We ran rigid-ion Morse (force field) on Ba₆SnSiO₁₀ in I4̄2m and found that its elastic stiffness c44 is 40.97 GPa.

When ZrTiO₄ (zirconium titanate) in P2₁2₁2 (biaxially strained by -0.5% in the (010) plane) is calculated with GGA-PBE, the E_strained − E_unstrained is 0.659 meV atom⁻¹ and the mean in-plane stress σ∥ (positive = tensile) is -1.573 GPa.

We ran GGA-PBEsol on GaMn in P4/mmm (on the lattice of NiMn) and found that its net magnetization is 0.00 μ_B/atom.

We ran MACE-MPA-0 (machine-learned potential) on NbWGeSi₃ in Cm and found that its formation enthalpy is -0.34 eV/atom.

We ran GGA-PBEsol on FeCoPdAu in Pmmm and found that its net magnetization is 1.29 μ_B/atom.

We ran GGA-PBE on Au₂AlPbO₄ in P6̄m2 (biaxially strained by +3% in the (0001) plane) and found that its density of states within about 0.4 eV of the Fermi energy is 0.240 states/eV per atom, its E_strained − E_unstrained is 9.600 meV atom⁻¹ and its mean in-plane stress σ∥ (positive = tensile) is 3.652 GPa.

When SnHfSi₂O₈ in P3m1 is calculated with GGA-PBE (remark: doubtful: it includes the strain energy of another functional's geometry), the formation enthalpy is -2.32 eV/atom.

When Mg₂TiO₄ (dimagnesium titanate) in Fd3̄m (in the Mg₂SiO₄ lattice) is calculated with AM05, the theoretical band-gap energy is 4.77 eV.

We ran GGA-PBE on GeSiO₄ in P2₁ (biaxially strained by -1.5% in the (001) plane) and found that its electron effective mass m* is 0.58 m_0.

We ran HSE on In₂ScAlN₄ in Pm and found that its theoretical band-gap energy is 2.07 eV.

We ran r²SCAN on NbV in Cmmm ([100]–[001] shear strain: +0.75%) and found that its density of states within about 0.2 eV of the Fermi energy is 1.513 states/eV per atom, its average Fermi velocity is 4.162 10⁵ m/s, its E_strained − E_unstrained is 0.032 meV atom⁻¹ and its shear stress σs is 0.018 GPa.

We ran HSE06@PBE on a two-dimensional (2D) nanosheet of SnBiInTe₄ (remark: doubtful) and found that its IP is 5.05 eV.

We ran HSEsol on Hg₂SSe in P4̄m2 (in the Cd₂SSe lattice) and found that its theoretical band-gap energy is 0.00 eV.

When Li2CaZrO4 in P-3m1 is calculated with DFT-LDA (remark: doubtful: the gap is so narrow that the bands may be inverted), the electron effective mass m* is 1.93 m_0.

When B2 MnPd in Pm-3m (+1% uniaxial strain along [001]) is calculated with GGA-PBEsol, the largest local spin magnetic moment μ_spin is 3.765 μ_B, the E_strained − E_unstrained is -1.044 meV atom⁻¹ and the uniaxial normal stress (compression negative) is -2.206 GPa. In the lab, unstrained MnPd (P4/mmm) shows an ordered moment of 4.4 μB (for Mn, neutron diffraction).

When CoNiSi₄ in R3̄m (-0.5% strain applied along the [11̄00] axis) is calculated with SevenNet-0 (machine-learned potential), the E_strained − E_unstrained is 0.052 meV atom⁻¹ and the uniaxial normal stress (compression negative) is -0.267 GPa.

When bromellite (beryllia) (biaxially strained by +2.4% in the (0001) plane) is calculated with GGA-PBE, the low-frequency dielectric constant is 7.9. Experimentally, unstrained BeO (P63mc) has a static permittivity of 6.6.

When VFeN₂ in P4̄m2 (-3% [100] uniaxial strain, lateral dimensions fixed) is calculated with GGA-PBEsol, the average distance from each atom to its closest neighbor is 1.825 angstrom, the shortest N–neighbor distance in the first coordination shell is 1.811 angstrom and the longest N bond length in the first coordination shell is 1.861 angstrom.

When Sn₃C₂Ge in I4̄m2 is calculated with PET-OMAD-S (machine-learned potential), the VRH shear modulus G is 46.04 GPa, the VRH-averaged elastic modulus E is 118.5 GPa, the elastic stiffness c11 is 145.3 GPa, the elastic stiffness c12 is 61.16 GPa, the elastic stiffness c13 is 70.54 GPa and the elastic stiffness c33 is 137.8 GPa.

When pyrite-type silicon dioxide is calculated with GGA-PBEsol, the V/N is 7.4 Å³/atom. Measurements on SiO2 (P3221) find a volume of 12.57 Å³/atom (diffraction).

When Al5PAs4 in Cm is calculated with GFN1-xTB (tight binding), the VRH shear modulus G is 30.00 GPa, the VRH-averaged elastic modulus E is 78.45 GPa, the Poisson's ratio (Voigt–Reuss–Hill average) is 0.308, the theoretical Vickers hardness (Hv, empirical model) is 4.530 GPa, the longitudinal sound speed in the polycrystalline material is 5.489 km s⁻¹ and the speed of sound (shear waves, polycrystal) is 2.893 km s⁻¹.

When YPb2TaO6 in Amm2 is calculated with GGA-PBEsol, the hole eff. mass (directional harmonic avg.) is 0.744 m_0.

When WS₂ (tungsten disulphide) in P6₃/mmc (+3% (0001) biaxial strain, out-of-plane dimension fixed) is calculated with PBE+D3(BJ), the low-frequency dielectric constant is 11.9.

We ran DFT-LDA on Pt5Ni3 in Cmm2 (-1% biaxial strain in the (100) plane) and found that its density of states within about 0.2 eV of the Fermi energy is 1.807 states/eV per atom, its spin polarization around the Fermi energy is -39.49 % and its largest local spin magnetic moment μ_spin is 0.715 μ_B.